Within GGA-PBE, Y3AlO6 (Cm) is found to have a cell volume per atom of 14 Å³ per atom.
AlNbO4 (I-4m2) was studied in GGA-PBE, where its cell volume per atom equals 12 Å³ per atom.
Ga3PAsSb (Cm) was studied in GGA-PBE, where its cell volume per atom equals 25 Å³ per atom.
Within PBE+U, HfGeO4 (P-4m2) is found to have a cell volume per atom of 11 Å³ per atom. When HfGeO4 (I41/a) is measured, the volume is 10.34 Å³/atom (diffraction).